With DFT-r2SCAN, we obtain for Ta₇Rh₂₄Pt₉ [P6̄m2] (remark: the magnetic order is undecided) a maximum local magnetic moment of 0.29 μ_B, a magnetization of 0.03 T, an abs((N_↑ − N_↓)/(N_↑ + N_↓)) at EF of 2 % and an energy of the lowest non-ferromagnetic order relative to the ferromagnetic state of 0.0 meV per magnetic atom. Experimentally, UB2O6 (C2/c) has a volume of 12.85 Å³/atom (diffraction). With r2SCAN+rVV10, we obtain for uranyl metaborate [C2/c] a mean atomic volume of 12.4 Å³ per atom. Calculations on Bi₂PtO₄ [Cmce] with r2SCAN+D4 yield a bulk modulus K of 45 GPa. With r2SCAN+rVV10, we obtain for CsTaWN₄ [P3̄m1] a theoretical density of 5.99 g/cm³, an energy relative to competing phases of 70 meV per atom and an E_coh of 6.08 eV per atom. With DFT-r2SCAN, we obtain for the (221) surface of Co₂NiGe₃ [Cmmm] a surface energy of 1.47 J/m^2. With r2SCAN+rVV10, we obtain for the (011̄1) surface of HgCd₂F₆ [P3̄m1] a surface energy of 0.57 J/m^2. With DFT-r2SCAN, we obtain for CaLaGa₃O₇ [Cmm2] a theoretical density of 4.98 g/cm³, an energy relative to competing phases of 3 meV per atom and an E_coh of 5.51 eV per atom. Measurements on ZrO2 (monoclinic, P21/c) find a shear modulus of 96.3 GPa (polycrystal, 298 K). Measurements on ZrO2 (phase not stated) find a Young's modulus of 200 GPa (ceramic, in tension). With DFT-r2SCAN, we obtain for zirconia [C2/m] a shear modulus of 48 GPa and a tensile modulus of 133 GPa.